Simulation summary

[DFT-HSE06] Pd2Se3 in Pmmn: computed least direct gap = 1.02 eV
[r2SCAN+rVV10] K₃Lu(AsO₄)₂ in P3̄m1, No. 164: density = 4.44 g/cm³, energy above competing phases = 9 meV/atom, cohesive energy = 4.85 eV/atom
[DFT-r2SCAN] RbAg₃Au₂ in P6/mmm, No. 191: phonon-limited resistivity at 300 K along the best direction = 4.73 μΩ cm, ratio of the highest to the lowest resistivity by direction = 3.14, phonon-limited resistivity at 77 K by Ziman's formula in r2SCAN = 1.96 μΩ cm, rise of the phonon-limited resistivity with temperature at 300 K in r2SCAN = 0.340 % per K, Drude lifetime of the electrons at 300 K in r2SCAN = 17.8 fs, plasma energy in r2SCAN = 5.63 eV
[r2SCAN+rVV10] ErCl₃ (erbium(III) chloride) in C2/m, No. 12: volume = 31.8 Å³ per atom
[DFT-r2SCAN] MgAuZn₂(110) slab in F4̄3m, No. 216: surface energy = 0.74 J/m²
[perturbation theory (r2SCAN)] BiRhSe in P2₁3, No. 198, temperature: 600, bands: hse06, carriers: electrons, doping: 19: electronic permittivity, as AMSET was given it = 26.8
[r2SCAN+U+rVV10] CuNi4O5 in P-1: volume = 9.1 Å³ per atom
[DFT-HSE06] SrCeHf₂O₇ in Imma, No. 74: computed band gap = 2.74 eV
[optB86b-vdW] Pt₂Cu in P3̄m1, No. 164: density = 17.57 g/cm³, energy above competing phases = 30 meV/atom, states at Fermi level = 1.06 per eV per atom
[DFT-r2SCAN] ordered Sn₀.₂₅Ge₀.₇₅O₂ in Cmmm, No. 65: shear modulus = 131 GPa, Young's modulus = 331 GPa
[DFT-PBEsol] Mg3GaO in Pm-3m: shear modulus = 30 GPa, Young's modulus = 79 GPa
[DFT-r2SCAN] K₃Mo₄O₁₂ in Im3̄m, No. 229: shear modulus = 134 GPa, Young's modulus = 332 GPa
[DFT-r2SCAN] LiTaW3N6 in P6322: density = 12.21 g/cm³, cohesive energy = 6.61 eV/atom
[DFT-PBEsol] Mg3Rh4Al in Im-3m, (100) surface: surface energy = 2.13 J/m²
[HSEsol] Ti₂V₃O₁₀ in Pmn2₁, No. 31: static dielectric constant = 89.8
[r2SCAN+U] double perovskite NiMnIn₂O₆: computed band gap = 1.79 eV
[DFT-r2SCAN] CaNi2Cu2Si in Cmmm: resistivity at 300 K = 15.0 μΩ cm
[r2SCAN-L] RuBe₄Al in F4̄3m, No. 216: density = 4.79 g/cm³
[DFT-r2SCAN] ZnSc₅N₆ in R3m, No. 160, element: Sc: mean screening shift of Sc 2p3/2 = 1.48 eV
[DFT-r2SCAN] TlBi(010) slab in P2₁/m, No. 11: work function = 3.79 eV
[Boltzmann transport at a constant relaxation time (r2SCAN's bands fitted to HSE06's, with spin-orbit coupling)] ordered HfTe₀.₅SeS₀.₅ in P2/m, No. 10, temperature: 300, bands: hse06, doping: 20: Seebeck coefficient with 10²⁰ electrons per cm³ at 300 K from the bands alone = -121 μV/K, conductivity mass with 10²⁰ electrons per cm³ at 300 K = 0.54 mₑ, complexity factor with 10²⁰ electrons per cm³ at 300 K = 2.4, peak power factor with electrons at 300 K for 10 fs = 14.1 μW/(cm K²), peak power factor with electrons at 300 K for 10 fs along the best axis = 36.2 μW/(cm K²), ratio of the best axis's peak power factor with electrons at 300 K to the worst axis's at that doping = 65.9
[DFT-HSE06] stannite CZSiS in I4̄2m, No. 121: computed band gap = 2.53 eV [experiment: Cu2ZnSiS4 (orthorhombic, wurtzite-derived, Pmn21): band gap = 3.04 eV]
[the Boltzmann equation for a metal (r2SCAN, scaled by Ziman's formula, with PBEsol's spin-orbit correction)] LaInBiSb in P2₁/m, No. 11, spin-orbit: if heavy: phonon-limited resistivity at 77 K by Ziman's formula in r2SCAN, with any correction for spin-orbit coupling = 9.01 μΩ cm
[optB86b-vdW] PbS (lead sulphide) in Cmcm, No. 63: volume = 25.9 Å³ per atom [experiment: PbS (Fm-3m): volume = 25.98 Å³/atom (200 K, diffraction)]